Computed values

the Bethe-Salpeter equation (on r2SCAN's bands) gives cubic perovskite KMgH3 a BSE binding energy of the lowest singlet exciton of 0.747 eV, a splitting between the lowest singlet and the lowest bright exciton of 0.000 meV, an energy of the first non-dark singlet exciton relative to the lowest singlet of 0.000 meV, a total oscillator strength of the lowest bright exciton of 41.23 per nm³, an oscillator strength of the first bright exciton along its strongest polarization direction of 41.2 per nm³ and a singlet–triplet exchange splitting of the lowest exciton of 599.3 meV.

r2SCAN gives Na5LaW4O16 in I41/a a magnetic moment per atom of 0.00 Bohr magnetons per atom.

HSE06 predicts that the yttrium copper scandium telluride YCu2ScTe4 in #10 has a calculated band gap Eg of 0.59 eV.

When BaS (Fm-3m) is measured, the volume is 32.58 Å³/atom (diffraction). r2SCAN gives BaS in P63/mmc a mean atomic volume of 33.0 Å^3/atom.

HSE06 gives NbTe4I in #15 a calculated minimum direct band gap of 0.88 eV.

r2SCAN gives the sodium titanium oxide Na2Ti6O13 in #12 a density of 3.51 g/cm3 and a cohesive energy (E_coh) of 6.36 eV atom⁻¹.

r2SCAN+rVV10 gives BaPoO3 in #62 a magnetic moment per atom of 0.00 Bohr magnetons per atom.

HSE06 gives AgTaO3 in P4/mbm a calculated band gap Eg of 3.19 eV.

Measurements on Pb2O(CO3) (P212121) find a volume of 15.43 Å³/atom (diffraction). r2SCAN gives shannonite (Pb2O(CO3)) a mean atomic volume of 16.1 Å^3/atom.

HSE06 predicts that TlCNO in #46 has a calculated band gap Eg of 2.79 eV.

PBEsol, at 300 K with vibrations gives perovskite SrPdH3 an atomic volume at 300 K with phonon contributions (PBEsol) of 11.29 Å^3/atom.

linear response in PBEsol gives intermetallic InPb in #166 a λ of 1.10.

HSE06 gives Rb2TeO3 in #147 a calculated minimum direct band gap of 4.95 eV.

In the lab, NaGeTaO5 (C2/c) shows a volume of 12.75 Å³/atom (diffraction). r2SCAN+rVV10 gives NaGeTaO5 in #15 a mean atomic volume of 12.6 Å^3/atom.

r2SCAN+rVV10 gives Sr3Sb2O2Te4 in #12 an E_form of -1.58 eV atom⁻¹.

GW (G0W0@r2SCAN) gives Zn2In2N3F in #115 (start: r²SCAN) a calculated band gap Eg of 1.31 eV.